Simulation summary

| crystal | space group | system | functional | remark | result | experiment |
|---|---|---|---|---|---|---|
| ordered Mg0.5Cd0.25Zn0.25O | P4/mmm, tetragonal | +2% uniaxial strain along [110] | PET-OMat-S (machine-learned potential) | - | volume 11.2 Å^3/atom | - |
| Au3Cu3Sn2 | P-6m2, hexagonal | - | AM05 | - | mean density of states in a window of roughly ±0.2 eV centred on E_F 0.275 states/eV per atom | - |
| AlGaHfMoO8 | Cm, monoclinic | +2.4% biaxial strain in the (010) plane, other dimensions held | GLLB-SC | doubtful | harmonic average of the effective mass of holes over crystal directions 7.383 m0 | - |
| SnHf3O8 | P3m1, trigonal | +0.5% biaxial strain in the (0001) plane | CHGNet 0.3.0+D3(BJ) (machine-learned potential) | - | strain energy 0.328 meV per atom; avg. in-plane stress (+ = tension) 0.316 GPa | - |
| PdPtNi6Si8 | Pm | - | vdW-DF-cx | - | mean density of states in a window of roughly ±0.4 eV centred on E_F 0.271 states/eV per atom | - |
| LaBiGa2O6 | I-42m, tetragonal | - | DFT-r2SCAN | - | mass density 8.328 g/cc; mean nearest-neighbour (NN) spacing 2.067 Å; unit-cell parameter a 5.446 Å; cell length c 7.844 Å; mean distance d_avg of the 4 nearest atoms from the Bi site 2.434 Å | - |
| TeMoO6 | Amm2, orthorhombic | - | rev-vdW-DF2 | doubtful | mean density of states in a window of roughly ±0.2 eV centred on E_F 0.127 states/eV per atom | - |
| schuetteite (Hg3SO6) | P3121, trigonal | +2.4% biaxial strain in the (0001) plane, other dimensions held | rev-vdW-DF2 | - | strain energy 9.855 meV per atom; avg. in-plane stress (+ = tension) 4.608 GPa | - |
| ordered Ge0.75Si0.25O2 | P2/m, monoclinic | +2% biaxial strain in the (100) plane | DFT-r2SCAN | - | harmonic average of the effective mass of holes over crystal directions 1.393 m0; strain energy 10.14 meV per atom; avg. in-plane stress (+ = tension) 9.369 GPa | - |
| Ba4GeBr4 | P-43m, cubic | - | DFT-PBE | - | formation energy from the elements -1.66 eV atom⁻¹ | - |
| Mg2ScNbO6 | Pmm2, orthorhombic | - | DFT-PBEsol | - | calculated direct gap E_g,dir 2.768 eV | - |
| InGa2N3 | I-4m2, tetragonal | - | PET-OMat-S (machine-learned potential) | - | Hill-averaged shear modulus G_H 83.78 GPa; modulus of elasticity (Hill average) 211.2 GPa; elastic stiffness constant C11 280.4 GPa; elastic stiffness constant C12 43.42 GPa; elastic stiffness constant C13 113.8 GPa; elastic stiffness constant C33 218.5 GPa | - |
| CdSnO2 | P21/m | at 4 GPa | DFT-PBE | - | harmonic average of the effective mass of holes over crystal directions 0.849 m0 | - |
| V3PdCu3Mg | P4mm, tetragonal | - | DFT-PBEsol | - | mean density of states in a window of roughly ±0.2 eV centred on E_F 0.600 states/eV per atom | - |
| Mg2ZnO3 | P-3m1, trigonal | +0.8% uniaxial strain along [1-100] | rigid-ion Morse (force field) | - | volume 9.4 Å^3/atom | - |
| ordered PbZr0.5Ti0.5O3 | Fm-3m, cubic | - | LAK | - | calculated direct gap E_g,dir 3.099 eV | - |
| BN (boron nitride) | P-6m2, hexagonal | +1.5% biaxial strain in the (0001) plane | vdW-DF | doubtful | CBM effective mass 0.80 m0 | - |
| In2SSeTe | - | sheet | DFT-PBE | doubtful | work function 5.69 eV | - |
| stishovite (silica) | - | - | PBE+D3 | - | formation energy from the elements -2.67 eV atom⁻¹ | formation enthalpy -874.4 kJ/mol (stishovite, 298 K) |
| ordered Ba0.5Sr0.5Mg2 | P63mc, hexagonal | - | PET-OMat-S (machine-learned potential) | without LO-TO splitting | top zone-centre optical mode 212 cm-1 | - |
| Ag3Cu2Cl5 | C2/m, monoclinic | -3% biaxial strain in the (010) plane, other dimensions held | DFT (LDA) | - | calculated electronic band gap 0.57 eV | - |
| WMo5N6 | C2/m, monoclinic | - | PET-OMAD-S (machine-learned potential) | - | volume 9.8 Å^3/atom | - |
| Cs2PbSnI6 | P4/mmm | - | PET-OMAD-S (machine-learned potential) | - | formation energy from the elements -1.10 eV atom⁻¹ | - |
| TiMoCo4 | F-43m, cubic | +0.5% uniaxial strain along [111] | DFT-PBEsol | - | unit-cell parameter a 6.555 Å; mass density 8.951 g/cc; mean nearest-neighbour (NN) spacing 2.442 Å; min. Co–1NN distance 2.304 Å; longest Co bond length in the first coordination shell 2.331 Å; mean transverse strain ε_trans -0.129 % | - |
| BiVS4 | P-6m2, hexagonal | spins alternating (10-10) planes | DFT-PBE | doubtful: it includes the strain energy of another functional's geometry | total energy referenced to the ferromagnetically initialised calculation 58.97 meV per V atom | - |
| V4C3N | Pm-3m, cubic | - | GFN1-xTB (tight binding) | without LO-TO splitting | top zone-centre optical mode 503 cm-1 | - |
| Sb4AlP2As3 | I-4m2 | - | PET-OMat-S (machine-learned potential) | - | volume 29.3 Å^3/atom | - |
| YFeO3 (yttrium orthoferrite) | Pm-3m, cubic | - | PET-OMat-S (machine-learned potential) | without LO-TO splitting | top zone-centre optical mode 694 cm-1 | - |
| HgMg2SeTe2 | I-4m2, tetragonal | - | PET-OMat-S (machine-learned potential) | - | elastic stiffness constant C44 20.10 GPa; Voigt-Reuss-Hill Poisson ratio ν_VRH 0.331; longitudinal wave speed c_L in a polycrystal 3.350 km s⁻¹; shear sound speed (polycrystalline) 1.683 km s⁻¹; θ_D from the mean sound velocity 176.1 K | - |
| ordered Cd0.5Zn0.5Ga2O4 | F-43m, cubic | - | MS2 | - | CBM effective mass 0.21 m0 | - |
| hexagonal diamond Si | P63/mmc | +1.5% biaxial strain in the (0001) plane | DFT-HSE06 | - | calculated direct gap E_g,dir 1.458 eV | unstrained Si (Fd-3m): smallest direct gap 3.4 eV (298 K, at Γ) |
| ThAu2 | P6/mmm | - | PET-OMat-S (machine-learned potential) | - | volume 22.8 Å^3/atom | volume 22.25 Å³/atom (diffraction) |